1. β-GaS (P63/mmc), -0.75% biaxial strain in the (0001) plane: GW (G0W0 from PBE) computed direct band gap 2.972 eV; vs experiment: unstrained GaS (P63/mmc): smallest direct gap 3.05 eV
2. Pb3NP (Pm-3m, no. 221): DFT-PBEsol (remark: doubtful: the cell is unstable against strain in DFT) c11 -9.22 GPa, c12 95.84 GPa, c44 7.06 GPa
3. Ti2SiTe6 (C2/m, no. 12), -2% biaxial strain in the (001) plane: rev-vdW-DF2 (remark: doubtful) strain energy per atom 7.384 meV per atom
4. Li6GeWS8 (P-42m): DFT-PBE (remark: without LO-TO splitting) highest Γ-point phonon frequency 473 cm⁻¹
5. PdAuSn8 (C222, no. 21), -0.8% biaxial strain in the (010) plane: DFT-PBEsol a-axis lattice constant 6.403 Å, length of lattice vector b 11.59 Å, cell parameter along the c axis 6.436 Å, density 8.714 g/cm3, mean distance to the closest neighbouring atom 2.786 Å, shortest Sn nearest-neighbour distance 2.775 Å
6. Pt3Se4S2, sheet: DFT-PBEsol CBM depth below vacuum 4.4 eV
7. rock-salt ZnO: PET-OMat-S (machine-learned potential) aggregate compressional wave velocity V_P 5.975 km/s, transverse wave speed c_T in a polycrystalline solid 2.933 km/s, Debye temperature derived from elastic moduli 451.9 K; vs experiment: ZnO (P63mc): longitudinal speed of sound 6350 m/s; ZnO (ZnO structure, P63mc): transverse speed of sound 2.8 km/s (polycrystal); ZnO (wurtzite, P63mc): Debye temperature 416 K (calorimetric, low-temperature limit)
8. ZrMoN2 (R-3m, no. 166): DFT-PBE a-axis lattice constant 3.197 Å, cell parameter along the c axis 15.03 Å, density 8.059 g/cm3, mean distance to the closest neighbouring atom 2.227 Å
9. La2Co3 (Cmce, no. 64), -1% biaxial strain in the (001) plane: DFT-PBE magnetic moment per atom 0.4 μB/atom
10. Zn3SSeTe (P3m1, no. 156): DFT-PBE a-axis lattice constant 4.097 Å, cell parameter along the c axis 10.04 Å, density 4.947 g/cm3, mean distance to the closest neighbouring atom 2.456 Å
11. BeBrCl (Pbam, no. 55), -3% uniaxial strain along [001]: PBE+D3(BJ) (remark: without LO-TO splitting) highest Γ-point phonon frequency 666 cm⁻¹
12. Nb2TiWO8 (Cm), at 3 GPa: DFT-r2SCAN (remark: doubtful: the cells may differ in a second way, such as a distortion that only some of them made, so their differences needn't come from the stated change) longest W bond length in the first coordination shell 2.244 Å, relative change in volume ΔV/V_0 -4.094 %
13. GeSe, atomically thin sheet, +6% biaxial strain in its plane: DFT-r2SCAN harmonic average of the effective mass of holes over crystal directions 0.443 m0
14. GeSi5 (P3m1): GFN1-xTB (tight binding) effective mass of electrons 0.32 m0
15. EuPd2 (Fd-3m, no. 227): r2SCAN+rVV10 cell volume per atom 19 Å³/atom
16. In4Ga2PAs5 (C2, no. 5), +0.75% biaxial strain in the (001) plane: DFT-PBEsol longest As bond length in the first coordination shell 2.629 Å, strain perpendicular to the (001) plane -0.809 %
17. ordered Sc0.5Al0.5BN2 (Pm, no. 6): DFT-PBE (remark: without LO-TO splitting) highest Γ-point phonon frequency 1178 cm⁻¹
18. LaLuAl2O6 (I-42m), -1.2% biaxial strain in the (100) plane: DFT-PBEsol cell parameter along the c axis 7.426 Å, density 7.577 g/cm3, mean distance to the closest neighbouring atom 1.970 Å, shortest O nearest-neighbour distance 1.855 Å, longest O bond length in the first coordination shell 1.902 Å, strain perpendicular to the (100) plane 0.844 %
19. ordered In0.5Ga0.5S (P-3m1, no. 164), -0.75% biaxial strain in the (0001) plane: PBE+D3(BJ) (remark: doubtful) average ε_∞ 6.796, polarization-averaged long-wavelength refractive index 2.607
20. Ni5Te8 (P-3m1, no. 164), +1.6% biaxial strain in the (11-20) plane, other dimensions held: DFT-PBE computed E_g 0.0 eV
21. AlBP2 (P3m1, no. 156), +2% biaxial strain in the (0001) plane, other dimensions held: SCAN computed E_g 1.0 eV
22. wurtzite Si0.5Ge0.5 (P63mc, no. 186): HSE06@PBE computed direct band gap 1.037 eV
23. ordered Cs0.25Rb0.75I0.5Br0.5 (I4/mmm, no. 139): SevenNet-0 (machine-learned potential) c44 0.72 GPa, isotropic Poisson ratio (VRH) 0.387, aggregate compressional wave velocity V_P 2.143 km/s, transverse wave speed c_T in a polycrystalline solid 0.921 km/s, Debye temperature derived from elastic moduli 83.90 K
24. 3C-SiC, +3.6% shear strain between [001] and [110]: DFT-PBE harmonic average of the effective mass of holes over crystal directions 0.511 m0, strain energy per atom 10.23 meV per atom, shearing stress 8.559 GPa; vs experiment: unstrained SiC (3C, F-43m): hole mass 0.45 m_e